Computed values

LDA run on vanadium disulfide (VS2) [P-3m1, trigonal] finished: lowest optical phonon frequency at Γ (imaginary shown as negative) = 260.5 1/cm
WC run on GeSi4C5 [I-4m2, tetragonal], +1.2% strain applied along the [110] axis (remark: doubtful: it includes the strain energy of another functional's geometry) finished: elastic strain energy = 1.026 meV atom⁻¹
PBE+D3(BJ) run on TaWSSe3 [P3m1, trigonal] finished: density ρ = 8.820 g/cm³, average distance from each atom to its closest neighbor = 2.523 angstrom, unit-cell edge length a = 3.317 angstrom, c-axis length = 12.53 angstrom, ⟨dNN⟩ (Ta site, 6-fold coordination) = 2.573 angstrom
r2SCAN+D3(BJ)-ATM run on magnesite (magnesium carbonate) [R-3c, rhombohedral] finished: lowest optical phonon frequency at Γ (imaginary shown as negative) = 221.6 1/cm, ε∞ (isotropic average) = 2.668, n_avg (long-wavelength limit, mean over directions) = 1.633, extraordinary minus ordinary refractive index = -0.177 [lab value: refractive index = 1.634 (calcite type, geometric mean of ordinary (twice) and extraordinary indices), size of the birefringence = 0.208 (magnesite, single crystal)]
MACE-MPA-0 (machine-learned potential) run on CdCo2O3 [I-4m2, tetragonal] (remark: not the ground state) finished: lowest optical phonon frequency at Γ (imaginary shown as negative) = 70.20 1/cm
revPBE run on Bi2Se2Te, atomically thin sheet finished: me* = 0.10 mₑ
rev-vdW-DF2 run on In4C2Sn [R3m, rhombohedral], +4.5% biaxial strain parallel to (0001), zero out-of-plane strain finished: electronic density of states near the Fermi level (within about 0.2 eV) = 0.310 states/eV per atom, elastic strain energy = 31.46 meV atom⁻¹, average in-plane stress (σxx + σyy)/2 (tensile > 0) = 5.014 GPa
r2SCAN+rVV10 run on selenium (Se) [Pbam, orthorhombic] finished: cell volume per atom = 24.6 Å3/atom [lab value: Se (P21/c): volume = 29.81 Å³/atom (299 K, diffraction)]
PBEsol run on Sc2AlBiO6 [R3, rhombohedral], (0001) biaxial strain, ε = -1% finished: cell volume per atom = 11.4 Å3/atom
r²SCAN run on InAlSb2 [P3m1], -0.75% uniaxial strain along [11-20] (remark: without LO-TO splitting) finished: highest-frequency Γ mode without LO–TO splitting = 311 1/cm
PBEsol run on ScAuSi [P-6m2, hexagonal] finished: cell volume per atom = 17.3 Å3/atom [lab value: volume = 17.42 Å³/atom (diffraction)]
PBE+D3(BJ) run on BiSb5Te9 [Cm, monoclinic], (001) biaxial strain, ε = -1.2% finished: unit-cell edge length a = 22.04 angstrom, length of lattice vector b = 4.239 angstrom, c-axis length = 11.23 angstrom, density ρ = 6.910 g/cm³, average distance from each atom to its closest neighbor = 3.024 angstrom, minimum first-shell coordination distance d_min of Te = 2.979 angstrom
PBEsol run on NiCu2Al3 [P4/mmm, tetragonal] finished: electronic density of states near the Fermi level (within about 0.2 eV) = 0.216 states/eV per atom
PBEsol run on Ru2PtNi [P4/mmm, tetragonal], +1.2% strain applied along the [100] axis finished: cell volume per atom = 13.2 Å3/atom
PBE run on Co2WCrO8 [P2, monoclinic] finished: density ρ = 6.926 g/cm³, average distance from each atom to its closest neighbor = 1.882 angstrom, unit-cell edge length a = 4.369 angstrom, length of lattice vector b = 5.418 angstrom, c-axis length = 4.880 angstrom, β (conventional cell) = 90.98 °
PBE run on YAlTaNbO8 [P2, monoclinic], +1% strain applied along the [010] axis (remark: doubtful) finished: me* = 3.40 mₑ
PBE+D3(BJ) run on HfZrS4 [P-3m1, trigonal], (0001) biaxial strain, ε = -0.8% finished: cell volume per atom = 21.4 Å3/atom
PBE+D3(BJ) run on WSSe [R3m], +0.75% biaxial strain in the (0001) plane finished: cell volume per atom = 18.7 Å3/atom
PBE+U run on CoVF5 [C2/c] finished: largest local spin magnetic moment μ_spin = 2.810 μ_B
PBE+D3(BJ) run on Bi2Sb2Se3STe2 [Pm], +1.5% shear strain between [100] and [010] finished: computed band gap = 0.53 eV
MACE-MPA-0 (machine-learned potential) run on indium(III) telluride (In2Te3), atomically thin sheet, in the unit cell of Sb2Te3 (remark: without LO-TO splitting) finished: highest-frequency Γ mode without LO–TO splitting = 127 1/cm
PBEsol run on HfSiC2 [R3m, rhombohedral] finished: lowest optical phonon frequency at Γ (imaginary shown as negative) = 124.8 1/cm
PBEsol run on Y2PdInSn4 [P4/mmm, tetragonal], +3% strain applied along the [110] axis finished: cell volume per atom = 23.1 Å3/atom
PBEsol run on AsTe [Fm-3m, cubic], (001) biaxial strain, ε = -0.5% finished: density ρ = 6.771 g/cm³, average distance from each atom to its closest neighbor = 2.911 angstrom, minimum first-shell coordination distance d_min of Te = 2.911 angstrom, maximum first-shell bond length around tellurium = 2.931 angstrom, εzz (z normal to the (001) plane) = 0.212 %